Calculated properties

Q: What does HSE06 give for a silver atom occupying a copper lattice site (AgCu) (site 1 of 2) in RhCu3 in I4/mmm, tetragonal (substituted fraction x = 1/24)?
A: The N(E) within ~0.4 eV of EF is 0.354 states/eV per atom.

Q: What does r²SCAN give for an aluminum atom occupying a titanium lattice site (AlTi) (3-fold site) in Ti2MoC2Si in P63mc, hexagonal (substituted fraction x = 1/16)?
A: The lattice parameter along the a axis is 3.067 Å, the cell parameter along the c axis is 17.44 Å, the average distance from the dopant site to its 3 nearest neighbors is 2.047 Å and the atomic volume change ΔΩ/Ω0 is -0.035 %.

Q: What does vdW-DF2 give for H8N2IBr in P4mm?
A: The isotropic shear modulus μ (Hill approximation) is 6.66 GPa, the Young's modulus E in the Hill approximation is 16.90 GPa, the formation energy referenced to the P4/nmm phases of H4NI and H4NBr is 3.629 meV/atom and the Poisson's ratio (Voigt–Reuss–Hill average) is 0.270.

Q: What does r²SCAN give for Al2Ga2NPAs2 in C2, monoclinic?
A: The average volume per atom is 18.6 Å^3/atom.

Q: What does HSE06 give for neutral antisite indium on the gallium sublattice (InGa) (site 1 of 2) in InGaN2 in Amm2, orthorhombic (32-atom supercell)?
A: The computed largest Eg near the Fermi energy is 1.372 eV and the computed HOMO-LUMO gap is 1.372 eV.
When In0.5Ga0.5N (alloy, wurtzite, P63mc) is measured, the band gap is 1.75 eV (film, 295 K, optical absorption).

Q: What does PBEsol give for a neutral Cr vacancy in Nb2Cr3Si in R-3m (24-atom cell)?
A: The N(E) within ~0.4 eV of EF is 0.806 states/eV per atom.

Task: estimate the HISS result for RuRhCoAl in P3m1, trigonal.
Answer: net spin moment 0.85 μ_B/atom

Q: What does r²SCAN give for Hf3Ru4Al in Pmmm, orthorhombic?
A: The θD from elastic constants is 380.7 K.

Task: estimate the DSH result for a nickel atom occupying a molybdenum lattice site (NiMo) (site 2 of 2) in β-MgMoO4 (substituted fraction x = 1/4).
Answer: computed largest Eg near the Fermi energy 5.779 eV, computed HOMO-LUMO gap 5.779 eV, net spin magnetic moment per cell 4 μ_B and maximum local spin moment 0.993 μ_B
In the lab, undoped MgMoO4 (C2/m) shows a band gap of 4.97 eV (single crystal, optical absorption edge).

Q: What does LDA give for Ta substituting for Ti in Ti2Ru in I4/mmm (1 in 18) (remark: doubtful: it includes the strain energy of another functional's geometry)?
A: The substitution energy is 0.14 eV.

Task: estimate the MEAM (force field) result for the (001) surface of FePt2 in I41/amd (11.5 Å film).
Answer: surface energy γ 2.69 J m-2

Q: What does r²SCAN give for a neutral vacant nitrogen site (Va_N) (5-fold site) in Ca2VN3 in Cmc21, orthorhombic (36-atom supercell)?
A: The net spin magnetic moment per cell is 1 μ_B and the maximum local spin moment is 0.557 μ_B.